Simulation summary

TaO2F (space group P-6m2) by HSE06 hybrid DFT -> calculated energy gap 4.42 eV; vs experimental value: TaO2F (Pm-3m): optical gap = 4.1 eV (powder, diffuse reflectance)
orthorhombic PtSr₄O₆ (space group Cmce) by HSE06 hybrid DFT -> calculated smallest direct gap 4.02 eV, calculated band gap including spin-orbit coupling 3.91 eV
tetragonal GaInZnS₄ (space group I4̄) by r2SCAN+rVV10 -> density 4.08 g/cm³, E_hull (compound itself excluded from the hull) 19 meV/atom, cohesion energy 3.66 eV/atom
ilmenite-type CdGeO₃ by r2SCAN meta-GGA -> volume per atom 11.3 Å³/atom; vs experimental value: CdGeO3 (C2/c): volume = 13.41 Å³/atom (diffraction)
WMo2C2O2 (space group R-3m), (10-14) surface by r2SCAN meta-GGA -> specific surface energy 3.01 J m-2
rhombohedral Zn₃N₂ (space group R3̄m) by r2SCAN meta-GGA -> E_f 0.01 eV/atom; vs experimental value: Zn3N2 (cubic D5_3 type, Ia-3): formation enthalpy = -22.2 kJ/mol (298 K)
tetragonal Sr₈O₇ (space group P4/mmm) by r2SCAN+rVV10 -> density 4.85 g/cm³, E_hull (compound itself excluded from the hull) 59 meV/atom, cohesion energy 5.15 eV/atom, density of states at the Fermi level 0.09 per eV per atom
Heusler MnFe₂Si by r2SCAN meta-GGA -> shear modulus μ 138 GPa, elastic modulus (E) 344 GPa